Computed values

formula & symmetry & system & theory & remark & result & expt. \\
\hline
VCo6Ge6 & P6/mmm & - & DFT (PBEsol) & - & electronic density of states near the Fermi level (within about 0.4 eV) 0.849 states/eV per atom; spin polarization near the Fermi level 4.43 %; largest local magnetic moment (spin contribution) 0.789 Bohr magnetons & - \\
Cr$_2$MoVN$_4$ & P3m1 & P3m1 order with 4% unlike pairs & DFT (PBEsol) & - & electronic density of states near the Fermi level (within about 0.4 eV) 0.551 states/eV per atom; energy relative to the P$\bar{6}$m2 ordering with 18% unlike pairs 9.727 meV atom⁻¹ & - \\
NbVIr10 & C2/m & - & DFT (PBEsol) & - & electronic density of states near the Fermi level (within about 0.4 eV) 0.710 states/eV per atom; Voigt–Reuss–Hill shear modulus 223.3 GPa; Young's modulus (Voigt–Reuss–Hill average) 554.4 GPa; isotropic Poisson ratio (VRH) 0.241; longitudinal acoustic velocity (polycrystalline average) 5.691 km s⁻¹; aggregate shear-wave velocity V$_S$ 3.323 km s⁻¹ & - \\
Ge$_3$Si$_2$C & P3m1 & at 8 GPa & rMS-RPBEl & - & electronic density of states near the Fermi level (within about 0.4 eV) 0.122 states/eV per atom & - \\
Ti3GeN2 & P63/mmc & -0.75% biaxial strain in the (11-20) plane & r2SCAN meta-GGA & - & electronic density of states near the Fermi level (within about 0.4 eV) 0.437 states/eV per atom; energy difference ΔE with respect to the unstrained lattice 1.783 meV atom⁻¹; ⟨σ$_∥$⟩ (tension positive) -3.180 GPa & - \\
MgZrNi2 & P42/mmc & - & vdW-DF2 & - & electronic density of states near the Fermi level (within about 0.4 eV) 0.754 states/eV per atom & - \\
In$_7$Zn$_5$ & Pmm2 & - & r²SCAN+SOC & doubtful & electronic density of states near the Fermi level (within about 0.4 eV) 0.360 states/eV per atom & - \\
FeIr$_2$Zn & R$\bar{3}$m & spins up-up-down-down & HSE06 hybrid DFT & doubtful & electronic density of states near the Fermi level (within about 0.4 eV) 0.381 states/eV per atom; relative energy ΔE (FM start = 0) 104.6 meV per Fe atom & - \\
KFeO$_3$ & Pm$\bar{3}$m & spins 120° spiral & DFT (PBEsol) & - & electronic density of states near the Fermi level (within about 0.4 eV) 0.677 states/eV per atom; largest local magnetic moment (spin contribution) 2.232 Bohr magnetons & - \\
Ti$_4$Co$_2$CuIn$_4$ & P2/m & - & DFT (PBEsol) & - & electronic density of states near the Fermi level (within about 0.4 eV) 0.729 states/eV per atom & - \\
BaTa$_3$O$_8$ & P2$_1$/m & - & DFT (PBEsol) & - & electronic density of states near the Fermi level (within about 0.4 eV) 0.251 states/eV per atom & - \\
CaGaGe & P63/mmc & on the lattice of CaGaPb & DFT (PBEsol) & - & electronic density of states near the Fermi level (within about 0.4 eV) 0.283 states/eV per atom & - \\
VMoIr$_{10}$ & Imm2 & - & r2SCAN meta-GGA & - & electronic density of states near the Fermi level (within about 0.4 eV) 0.819 states/eV per atom & - \\
CoPd$_2$IrGe$_8$ & C2 & - & r2SCAN meta-GGA & - & electronic density of states near the Fermi level (within about 0.4 eV) 0.294 states/eV per atom & - \\
Ti$_3$Ru$_3$IrPt$_2$Sn$_3$ & Imm2 & +2.25% uniaxial strain along [100] & HSE06 hybrid DFT & doubtful: the average over energy may be far from the value at the Fermi level itself, and can even change the other way & electronic density of states near the Fermi level (within about 0.4 eV) 0.226 states/eV per atom & - \\
orthorhombic MnCoGe & - & +2.25% shear strain between [100] and [001] & DFT (PBEsol) & - & electronic density of states near the Fermi level (within about 0.4 eV) 0.619 states/eV per atom; spin polarization near the Fermi level -31.64 %; largest local magnetic moment (spin contribution) 2.980 Bohr magnetons; energy difference ΔE with respect to the unstrained lattice 1.325 meV atom⁻¹; stress in shear 1.512 GPa & unstrained MnCoGe (Pnma): ordered moment = 3.54 μB (for Mn, 1.2 K, neutron powder diffraction) \\
MnNi$_2$ & P2$_1$/m & +1.5% uniaxial strain along [100] & DFT (PBEsol) & - & electronic density of states near the Fermi level (within about 0.4 eV) 1.280 states/eV per atom; largest local magnetic moment (spin contribution) 2.780 Bohr magnetons; energy difference ΔE with respect to the unstrained lattice 1.587 meV atom⁻¹; applied uniaxial stress (σ > 0 for tension) 3.216 GPa & - \\
Co$_5$CuAg$_6$ & Cmmm & - & BLYP & - & electronic density of states near the Fermi level (within about 0.4 eV) 1.081 states/eV per atom; spin polarization near the Fermi level -74.60 %; largest local magnetic moment (spin contribution) 1.765 Bohr magnetons & - \\
Hf$_4$MoS$_8$Te$_2$ & P3m1 & - & DFT (PBEsol) & - & electronic density of states near the Fermi level (within about 0.4 eV) 0.328 states/eV per atom & - \\
MgIr$_2$N$_6$ & Cmmm & - & DFT (PBEsol) & - & electronic density of states near the Fermi level (within about 0.4 eV) 0.583 states/eV per atom & - \\
TaSnSi6C4Ge4 & Amm2 & - & optB86b-vdW & - & electronic density of states near the Fermi level (within about 0.4 eV) 0.303 states/eV per atom & - \\
PuOs$_2$ & P6$_3$/mmc & - & DFT-LDA & - & electronic density of states near the Fermi level (within about 0.4 eV) 2.142 states/eV per atom; spin polarization near the Fermi level 55.42 %; largest local magnetic moment (spin contribution) 4.344 Bohr magnetons & - \\
Ti$_6$C$_3$N$_2$ & C2/m & - & optPBE-vdW & - & electronic density of states near the Fermi level (within about 0.4 eV) 0.375 states/eV per atom & - \\
L10-ordered PtFe & - & - & r²SCAN+rVV10 & not the ground state & electronic density of states near the Fermi level (within about 0.4 eV) 0.881 states/eV per atom; largest local magnetic moment (spin contribution) 3.322 Bohr magnetons & ordered moment = 2.8 μB (for Fe, by neutron diffraction, on a bulk sample) \\
CaGaSn & P63/mmc & - & AM05 & - & electronic density of states near the Fermi level (within about 0.4 eV) 0.176 states/eV per atom & - \\
Pd9AgBi2 & P4/mmm & at 2 GPa & DFT (PBEsol) & - & electronic density of states near the Fermi level (within about 0.4 eV) 0.639 states/eV per atom & - \\
AgIn$_8$Bi$_2$ & C2/m & -2.4% biaxial strain in the (100) plane & DFT (PBEsol) & - & electronic density of states near the Fermi level (within about 0.4 eV) 0.464 states/eV per atom; ⟨σ$_∥$⟩ (tension positive) -0.153 GPa & - \\
TaNb$_6$Co$_6$ & R$\bar{3}$m & -1.5% biaxial strain in the (10-10) plane & r2SCAN meta-GGA & - & electronic density of states near the Fermi level (within about 0.4 eV) 0.963 states/eV per atom; energy difference ΔE with respect to the unstrained lattice 9.333 meV atom⁻¹; ⟨σ$_∥$⟩ (tension positive) -7.036 GPa & - \\
Ba4Co4SiGe3 & I4mm & -0.5% biaxial strain in the (001) plane & r2SCAN meta-GGA & - & electronic density of states near the Fermi level (within about 0.4 eV) 0.677 states/eV per atom; energy difference ΔE with respect to the unstrained lattice 0.396 meV atom⁻¹; ⟨σ$_∥$⟩ (tension positive) -0.485 GPa & - \\
ordered ScIn$_2$Te$_{1.5}$S$_{2.5}$ & Pm & +0.75% shear strain between [100] and [010] & vdW-DF2 & - & electronic density of states near the Fermi level (within about 0.4 eV) 0.326 states/eV per atom & - \\
ZrPt$_5$Co$_2$ & I4/mmm & spins alternating (100) planes & HSE12s & - & electronic density of states near the Fermi level (within about 0.4 eV) 0.256 states/eV per atom; largest local magnetic moment (spin contribution) 2.622 Bohr magnetons & - \\
MnWB & P4/mbm & - & HSE06 hybrid DFT & - & electronic density of states near the Fermi level (within about 0.4 eV) 0.248 states/eV per atom; spin polarization near the Fermi level -15.81 % & - \\